When GeO2 (P3221) is measured, the band gap is 6.6 eV (hexagonal, quartz type). According to HSE06 hybrid DFT, hexagonal germanium dioxide has a calculated band gap of 5.3 eV.
At the rSCAN level, SnSiO4 (space group P2_1, #4) shows a calculated band gap of 3.5 eV.
At the r2SCAN meta-GGA level, AgAl3 (space group Pm-3m, #221) shows a calculated band gap of 0.0 eV.
Experimentally, PtO2 (P-3m1) has a band gap of 1.8 eV (nanostructure, quoted from Jin et al.). According to r2SCAN meta-GGA, a sheet of alpha-PtO2 (space group P-3m1) (4 layers) has a calculated band gap of 1.7 eV.
According to DFT-LDA, Cd5ZnS6 (space group P31m, #157) has a calculated band gap of 1.0 eV.
In the lab, ZrTiO4 (alloy, Pbcn) shows a band gap of 3.65 eV (diffuse reflectance at room temperature). According to DFT (PBEsol), zirconium titanate (ZrTiO4) (space group Pmmm, #47) has a calculated band gap of 2.0 eV.
According to DFT (PBEsol), the (110) surface of OsRuB4 (space group Pmm2) (12.2 Å film) has a calculated band gap of 0.0 eV.
According to r2SCAN meta-GGA, ScLu3S4 (space group Pm-3m, #221) has a calculated band gap of 0.0 eV.
According to r2SCAN+SOC, Bi2In2Ni3(001) (space group C2/m, #12) (15.7 Å thin film) has a calculated band gap of 0.0 eV.
According to DFT (PBE), TiVCo2Si2 (space group Pmn21) has a calculated band gap of 0.0 eV.
In experiments on GaP (wurtzite, P63mc), the band gap is 2.13 eV (nanostructure, 4 K). At the DFT-LDA level, hexagonal gallium phosphide(10-10) (10.1 Å thin film) shows a calculated band gap of 1.4 eV.
According to DFT-LDA, the (100) surface of Mo3B2 (space group P4/mbm) (12.0 Å film) has a calculated band gap of 0.0 eV.